Computed values

When SiBr3 in R-3 (at 2 GPa) is calculated with rVV10 (remark: without LO-TO splitting), the highest phonon wavenumber at q = 0 (without LO–TO splitting) is 545 cm⁻¹. When Cu2HgSiSeS2Te in Cm (-0.5% uniaxial deformation along [100]) is calculated with DFT-r2SCAN (remark: without LO-TO splitting), the highest phonon wavenumber at q = 0 (without LO–TO splitting) is 462 cm⁻¹. In experiments on CoV2O6 (C2/m), a = 9.253, b = 3.504, c = 6.62 Å (300 K, neutron powder diffraction, on the paper's own axes). When CoV2O6 (cobalt metavanadate) in C2/m is calculated with DFT-PBEsol, the ρ is 3.796 g/cc, the mean NN distance is 1.725 Å, the lattice parameter a is 9.813 Å, the b is 3.299 Å, the lattice parameter c is 6.943 Å and the β (conventional cell) is 91.42 degrees. We ran PET-MAD-S 1.6 (machine-learned potential) on ordered Cd0.5Zn0.5S0.625Se0.375 in P3m1 and found that its Voigt–Reuss–Hill shear modulus is 21.02 GPa, its aggregate Young's modulus Y (VRH) is 56.46 GPa, its elastic stiffness coefficient c11 is 86.53 GPa, its elastic stiffness coefficient c12 is 45.81 GPa, its elastic stiffness coefficient c13 is 40.81 GPa and its elastic stiffness coefficient c33 is 115.1 GPa. We ran DFT-r2SCAN on Mo2WB2 in P4/mbm and found that its density of states within about 0.2 eV of the Fermi energy is 0.452 states/eV per atom. We ran PBEsol+SOC on CoPt7 in Fm-3m and found that its maximum atom-resolved spin moment is 2.036 μ_B and its largest magnitude of the atomic orbital moment μ_L is 0.055 μ_B. When AsSI (arsenic sulfoiodide) in P2_1/m is calculated with r²SCAN+D3(BJ), the mean atomic volume is 29.5 Å3/atom. When Zn6Te5S in Cm is calculated with rVV10, the minimum optical phonon frequency ω_min at the Γ point (imaginary modes negative) is 27.02 cm⁻¹. When Ir5Ni in P4/mmm is calculated with DFT-HSE06, the density of states within about 0.4 eV of the Fermi energy is 0.676 states/eV per atom. We ran DFT-PBEsol on MoIr7 in Fm-3m (remark: without LO-TO splitting) and found that its highest phonon wavenumber at q = 0 (without LO–TO splitting) is 195 cm⁻¹. When Ni8N in Fm-3m is calculated with DFT-PBEsol, the formation energy from the elements is 0.02 eV/atom. We ran PET-MAD-S 1.6 (machine-learned potential) on SnGe2Pb2 in Imm2 (remark: without LO-TO splitting) and found that its highest phonon wavenumber at q = 0 (without LO–TO splitting) is 228 cm⁻¹. When AgBiOSe in P4/nmm (-3% equibiaxial strain in (110)) is calculated with SevenNet-l3i5+D3(BJ) (machine-learned potential), the mean atomic volume is 18.1 Å3/atom. When YScSb2O8 in I-4m2 is calculated with MACE-MPA-0 (machine-learned potential), the elastic stiffness coefficient c44 is 46.97 GPa, the maximum phonon frequency at Γ (simulation cell) is 809.9 cm⁻¹, the Poisson's ratio from the Hill-averaged bulk and shear moduli is 0.331, the longitudinal acoustic velocity (polycrystalline average) is 6.274 km/s, the isotropic aggregate V_S is 3.152 km/s and the elastic-constant Debye temperature T_D is 433.9 K. We ran PBEsol0 on ordered In0.5Ga0.25Al0.25Sb0.75As0.25 in P1 (-1% equibiaxial strain in (001)) and found that its computed band gap is 1.62 eV. When Ti6IrSb in Pm-3 is calculated with DFT (LDA), the mean atomic volume is 15.6 Å3/atom. When SrPdF6 in R-3 is calculated with GLLB-SC (remark: doubtful), the directionally averaged hole effective mass (harmonic mean) is 4.561 m_0. Measurements on BN (phase not stated) find a static permittivity of 4.2 (ceramic, 298 K). When BN (boron nitride) in R3m is calculated with DFT-PBEsol, the ε(0) is 6.9. We ran DFT-r2SCAN on PtAl3 in P6_3/mmc and found that its density of states within about 0.2 eV of the Fermi energy is 0.398 states/eV per atom. When MoB (Cmcm) is measured, the band gap is 0 eV (β, metallic, no gap). When β-MoB in Cmcm is calculated with DFT-PBEsol, the computed band gap is 0.00 eV. When CsCl-type ScAl is calculated with r²SCAN+rVV10, the density of states within about 0.4 eV of the Fermi energy is 0.458 states/eV per atom. We ran DFT-HSE06 on Sc2SnN in Immm and found that its density of states within about 0.2 eV of the Fermi energy is 0.716 states/eV per atom and its average Fermi velocity is 3.526 10⁵ m/s. When half-Heusler TiIrSb is calculated with PET-OMAD-S+D3(BJ) (machine-learned potential), the mean atomic volume is 18.4 Å3/atom. We ran DFT-r2SCAN on B4P3Sb in Amm2 and found that its mean atomic volume is 13.2 Å3/atom. When ordered MgSn0.5Ge0.5N2 in Pmn2_1 (-1% uniaxial deformation along [100]) is calculated with DFT (LDA), the computed band gap is 1.50 eV. We ran DFT-HSE06 on Cd3In2GaP3Se3 in Cm (at 2 GPa) and found that its computed band gap is 1.57 eV. We ran SCAN+rVV10 on CoAl2 in Fm-3m and found that its computed band gap is 0.00 eV. We ran DFT-PBEsol on ordered In0.2Al0.8Sb in I-4m2 (remark: without LO-TO splitting) and found that its highest phonon wavenumber at q = 0 (without LO–TO splitting) is 328 cm⁻¹. When Fr2AgScBr2Cl4 in I4/mmm is calculated with DFT-PBEsol, the minimum optical phonon frequency ω_min at the Γ point (imaginary modes negative) is 27.38 cm⁻¹, the mean high-frequency relative permittivity is 3.885, the static refractive index n(0) averaged over directions is 1.971 and the refractive index difference n_e − n_o is 0.080. We ran DFT-r2SCAN on SnAu2Sb in Pm and found that its density of states within about 0.2 eV of the Fermi energy is 0.408 states/eV per atom and its average Fermi velocity is 10.78 10⁵ m/s. When CaPbSe2 in R-3m is calculated with PET-OMat-S (machine-learned potential) (remark: without LO-TO splitting), the highest phonon wavenumber at q = 0 (without LO–TO splitting) is 188 cm⁻¹. When ordered Ta1.5Nb0.5VN3 in P-6 is calculated with DFT-HSE06, the density of states within about 0.4 eV of the Fermi energy is 0.131 states/eV per atom.